{"compound": "HfTaO3N", "space_group": "P21", "method": "DFT-HSE06", "remark": "without LO-TO splitting", "top optical phonon [cm-1]": 825}
{"compound": "tetragonal beta-Bi2O3", "method": "DFT-r2SCAN", "remark": "without LO-TO splitting", "top optical phonon [cm-1]": 634}
{"compound": "orthorhombic I TiO2", "observed": "TiO2 (rutile, P42/mnm): highest zone-centre phonon 826 cm⁻¹ (Raman)", "method": "DFT-HSE06", "remark": "without LO-TO splitting", "top optical phonon [cm-1]": 851}
{"compound": "ScNb3O6", "space_group": "P6322", "method": "DFT-HSE06", "remark": "without LO-TO splitting", "top optical phonon [cm-1]": 731}
{"compound": "GeO(SeO3)", "space_group": "Pnma", "method": "r2SCAN+D4", "remark": "without LO-TO splitting", "top optical phonon [cm-1]": 914}
{"compound": "Na8SrCaFe6(PO4)8", "space_group": "P-1", "method": "r2SCAN+U", "remark": "without LO-TO splitting", "top optical phonon [cm-1]": 1160}
{"compound": "CdZn3S4", "space_group": "P-43m", "method": "DFT-r2SCAN", "remark": "without LO-TO splitting", "top optical phonon [cm-1]": 324}
{"compound": "Pr3HfAs2F7", "space_group": "P63/mmc", "method": "DFT-r2SCAN", "remark": "without LO-TO splitting", "top optical phonon [cm-1]": 476}
{"compound": "Ba3Sc2IrO9", "space_group": "P-3m1", "method": "DFT-r2SCAN", "remark": "without LO-TO splitting", "top optical phonon [cm-1]": 782}
{"compound": "ZnIn2GeN4", "space_group": "I-42m", "method": "DFT-r2SCAN", "remark": "without LO-TO splitting", "top optical phonon [cm-1]": 698}
{"compound": "SrTa2O6", "space_group": "P-31m", "method": "DFT-r2SCAN", "remark": "without LO-TO splitting", "top optical phonon [cm-1]": 767}
{"compound": "SrTi2O5", "space_group": "Cmmm", "method": "DFT-r2SCAN", "remark": "without LO-TO splitting", "top optical phonon [cm-1]": 679}